WC run on BaMnSb2 (space group I4/mmm), at 2 GPa finished: V/N = 27.9 Å^3/atom [measured: BaMnSb2 (I4/mmm) at ambient pressure: volume = 31.22 Å³/atom (diffraction)]
EAM (force field) run on Fe3CoPt2 (space group P3m1) finished: V/N = 12.5 Å^3/atom